formula, symmetry, system, observed, method, remark, result
SnSi₅, P3̄m1, -, -, DFT-r2SCAN, -, DOS within ~0.4 eV of E_F 0.183 states/eV per atom
Ni₄PdCo₂Pt, P4̄m2, -, -, DFT (LDA), doubtful: it includes the strain energy of another functional's geometry, enthalpy of formation 0.01 eV/atom
PNbO4, C2/c, -, -, DFT-PBEsol, -, hole effective mass (harmonic mean over directions) 1.431 m0; optical transition energy (median) 5.708 eV
wolframite nickel tungstate, -, at 6 GPa, "NiWO4 (P2/c): ordered moment 2.25 μB (for Ni, by neutron diffraction, on a single crystal)", DFT-r2SCAN, -, hole effective mass (harmonic mean over directions) 1.633 m0; max. atomic spin moment m_s 1.648 Bohr magnetons